First-principles data

ScRuSn intermetallic in P6̄2m / r2SCAN meta-GGA / computed band gap 0.0 eV
bismuth iron tin oxide Bi₁₆FeSn₁₅O₅₆ in C2/m / DFT (PBEsol) / computed band gap 0.4 eV
Na₂Te₄O₉ in P1̄ / HSE06 hybrid DFT / computed band gap 4.2 eV
In2TeSe2 in I41md / HSE06 hybrid DFT / computed band gap 2.2 eV
strontium calcium gold nitride SrCaAuN in Cmcm / HSE06 hybrid DFT / computed band gap 0.0 eV
strontium lead niobium oxide Sr₂₃PbNb₄O₃₂ in Cm / HSE06 hybrid DFT / computed band gap 1.1 eV
Li₂Ag₅Cd intermetallic in Pbam / r2SCAN meta-GGA / computed band gap 0.0 eV
BiAs in R3m / HSE06 with spin-orbit coupling / computed band gap 0.0 eV
aluminum antimonide AlSb in F4̄3m / HSE06+D3 / computed band gap 1.7 eV; vs observed: band gap 1.6 eV (zincblende, 0 K)
ICl in P2₁/c / HSE06 hybrid DFT / computed band gap 2.7 eV
BaMg₃GeN₄ in Cm / HSE06 hybrid DFT / computed band gap 2.8 eV
copper tantalum oxide CuTaO₃ in Cmcm / HSE06 hybrid DFT / computed band gap 2.0 eV; vs observed: CuTaO3 (R-3c): band gap 2.23 eV (powder, diffuse reflectance)
cesium calcium chloride Cs₄Ca₃Cl₁₀ in I4/mmm / HSE06 hybrid DFT / computed band gap 6.7 eV
alabandite (MnS) / HSE06 hybrid DFT / computed band gap 2.8 eV
copper aluminum sulfide Cu₂AlS₃ in Cc / r2SCAN+rVV10 / computed band gap 0.0 eV
Ba₃Pt₄Bi₄ intermetallic in Immm / r2SCAN meta-GGA / computed band gap 0.0 eV
zirconium titanium arsenide Zr₃TiAs₄ in Pm3̄m / r2SCAN meta-GGA / computed band gap 0.0 eV
HoCrO₄Br in C2/m / HSE06 hybrid DFT (remark: 4f levels left out) / computed band gap 1.2 eV
Ti2VO6 in P42/mnm / r2SCAN+U+rVV10 / computed band gap 1.3 eV
gadolinium indium bromide GdInBr₆ in C2 / HSE06 hybrid DFT / computed band gap 3.7 eV
MgCoOS in P6₃mc / r2SCAN+rVV10 / computed band gap 0.8 eV
Li2MgGeTe4 in I-4 / HSE06 hybrid DFT / computed band gap 1.9 eV
Ti₃GeO₈ in Cmmm / evGW0 / computed band gap 3.6 eV
TlCl2 in I41/a / evGW0 / computed band gap 4.4 eV